When trigonal ordered WS₁.₅Se₀.₅ (space group P3m1, no. 156) (under 1.5 GPa) is calculated with PBEsol0, the calculated band gap Eg is 1.84 eV.
When trigonal Na₂PdC₂ (space group P3̄m1, no. 164) (ε_biax = +2% in the (0001) plane, all other strains zero) is calculated with HSE06@PBE, the calculated band gap Eg is 1.61 eV. When unstrained Na2PdC2 (P-3m1) is measured, the smallest direct gap is 2.09 eV (powder, diffuse reflectance).
We ran PBE on orthorhombic LiSbS₂ (space group Pmmm, no. 47) and found that its calculated band gap Eg is 0.00 eV.
When Ba2YGaTe5 (space group Cmc21) (-3.6% uniaxial strain along [001]) is calculated with HSE06@PBE, the calculated band gap Eg is 0.87 eV. Experiment gives unstrained Ba2YGaTe5 (Cmc21) a band gap of 1.08 eV (powder, diffuse reflectance).
When orthorhombic NiCu₃ (space group Pmmm, no. 47) (ε_biax = -3.6% in the (001) plane, all other strains zero) is calculated with PBE, the calculated band gap Eg is 0.00 eV. Measurements on unstrained Cu0.75Ni0.25 (alloy, Fm-3m) find a band gap of 0 eV (metallic, no gap).
When tetragonal iron(II) telluride (space group P4/nmm, no. 129) (same cell size and shape as FeSe) is calculated with r²SCAN+rVV10, the calculated band gap Eg is 0.00 eV.
When K2Zn6O7 (space group P42/mnm) (+1.5% biaxial strain in the (100) plane, other dimensions held) is calculated with HSE06, the calculated band gap Eg is 2.45 eV.
We ran PBEsol on Be2Sc (space group Fd-3m) (at 9 GPa) and found that its calculated band gap Eg is 0.00 eV.